Computed values

## rock-salt NbC
vdW-DF-cx results
heat of formation: -0.66 eV atom⁻¹
measured: formation enthalpy -140.6 kJ/mol (fcc, 298 K)

## c-BN
rev-vdW-DF2 results
average volume per atom: 5.9 Å3/atom
measured: volume 5.91 Å³/atom (diffraction)

## 3R-CuCrO2
r2SCAN+D4 results
remark: the highest polar mode's
transverse optical phonon frequency at the Γ point: 698 cm⁻¹

## phenakite-type Li2BeF4
MS2 results
theoretical lowest direct bandgap: 8.19 eV